{"compound": "Mg2TiGeO6", "space_group": "R3", "system": "Hf substituting for Ti, 1 in 4", "method": "GGA-PBEsol", "lattice constant a [Å]": 5.047, "lattice constant c [Å]": 13.79, "mean distance from the doped site to its 6 nearest neighbours [Å]": 2.068, "change in volume per atom [%]": 1.397}
{"compound": "monoclinic GaIn5As3P3", "space_group": "Pm", "method": "WC", "hole mass (harmonic mean over directions) [m_e]": 0.070}
{"compound": "SrIn2As2", "space_group": "P63/mmc", "method": "GGA-PBE", "lattice constant a [Å]": 4.309, "lattice constant c [Å]": 18.31, "density [g/cm³]": 5.270, "mean distance to the nearest neighbour [Å]": 2.838, "shortest distance between two atoms [Å]": 2.752, "measured": "a = 4.222, c = 18.11 Å (hexagonal EuIn2P2 type, single crystal, 200 K, single-crystal X-ray diffraction)"}
{"compound": "monoclinic Mn2P2As3Br2Cl", "space_group": "Cm", "method": "vdW-DF-cx", "calculated band gap [eV]": 0.0}